Simulation summary

DFT (PBEsol) predicts that MgCaC2N4 [No. 166] has a static k value of 9.
DFT (PBEsol) gives PbB2ZrO6 [No. 148] a static k value of 23.
DFT (PBEsol) predicts that AcLi2NaSb2 [No. 164] (remark: doubtful) has a static k value of 26.
DFT (PBEsol) predicts that cesium hexafluorogermanate (Cs2GeF6) [No. 225] has a static k value of 6.
When unstrained BaZrO3 (perovskite, Pm-3m) is measured, the static permittivity is 43 (298 K). DFT (r2SCAN) gives cubic BaZrO3 [Pm-3m] (-1% biaxial strain in the (110) plane) a static k value of 51.
When LaGaO3 (distorted perovskite, Pnma) is measured, the static permittivity is 25. DFT (PBEsol) gives rhombohedral lanthanum gallate [No. 167] a static k value of 34.
In the lab, Ca2Ta2O7 (monoclinic weberite polytype) shows a static permittivity of 22.6 (ceramic, microwave frequency, corrected for porosity). DFT (PBEsol) predicts that calcium pyrotantalate (Ca2Ta2O7) [No. 4] has a static k value of 31.
DFT (PBEsol) gives SnSrS2 [No. 166] (remark: doubtful) a static k value of 42.
DFT (PBEsol) predicts that Ag2CuFr3P2 [No. 12] (remark: doubtful) has a static k value of 14.
DFT (PBEsol) gives Ca3AsBrCl2 [No. 123] a static k value of 12.
Experiment gives unstrained LuF3 (Pnma) a static permittivity of 16.11 (along c, 295 K, polarized infrared reflectance). DFT (PBEsol) gives lutetium fluoride (LuF3) [No. 221] (+1.2% uniaxial strain along [001]) a static k value of 6.
DFT (PBEsol) predicts that ordered Mg0.25Zn0.75O [No. 6] (+1.5% uniaxial strain along [001], other dimensions held) (remark: doubtful) has a static k value of 9.
Experimentally, unstrained CaMgC2O6 (dolomite, R-3) has a static permittivity of 6.8. DFT (PBEsol) gives dolomite CaMgC2O6 [R-3] (+1.6% uniaxial strain along [11-20]) a static k value of 8.
DFT (PBEsol) predicts that rocksaline MoMgN2 has a static k value of 15.
r²SCAN+D3(BJ) predicts that XeC2O4F2 [No. 12] has a static k value of 3.
DFT (PBEsol) predicts that Ba2SH2 [No. 139] has a static k value of 14.
DFT (PBEsol) predicts that LiZnBN2 [I-4m2] has a static k value of 7.
DFT (PBEsol) gives InCa2SbO6 [No. 146] a static k value of 14.
DFT (PBEsol) gives scheelite-type potassium pertechnetate (+0.8% biaxial strain in the (001) plane) a static k value of 6.
DFT (PBEsol) gives ScGaWO6 [P-31c] a static k value of 47.
DFT (PBEsol) predicts that SnIrZrLi [No. 216] has a static k value of 28.
When TiRbPO5 (orthorhombic, Pna21) at ambient pressure is measured, the static permittivity is 13 (single crystal, effective value). DFT (PBEsol) gives TiRbPO5 [No. 33] (at 10 GPa) a static k value of 17.
DFT (PBEsol) gives potassium hexafluoroantimonate (KSbF6) [No. 225] (+1.5% uniaxial strain along [001], other dimensions held) a static k value of 3.
DFT (r2SCAN) predicts that CaSF [No. 12] has a static k value of 9.
When unstrained BN (cubic, F-43m) is measured, the static permittivity is 7.1 (300 K, IR reflectivity). DFT (PBEsol) predicts that boron nitride (BN) [No. 216] (+2% biaxial strain in the (111) plane) has a static k value of 7.
DFT (PBEsol) gives Li2SiF6 [P321] a static k value of 7.
DFT (PBEsol) gives AgBSi4N4 [No. 215] (remark: doubtful) a static k value of 11.
DFT (r2SCAN) gives rubidium uranate (Rb2UO4) [No. 139] a static k value of 11.
DFT (r2SCAN) predicts that H8NC3Cl [P21/c] (-1.2% uniaxial strain along [010]) has a static k value of 4.
Measurements on Y2O3 (Ia-3) find a static permittivity of 15 (gate dielectric). DFT (PBEsol) gives yttrium oxide (Y2O3) [No. 61] (on the lattice of In2O3) a static k value of 15.
DFT (PBEsol) gives ZnNa2Br2I2 [No. 1] a static k value of 5.
DFT (PBEsol) predicts that NbLuSr2O6 [No. 12] has a static k value of 40.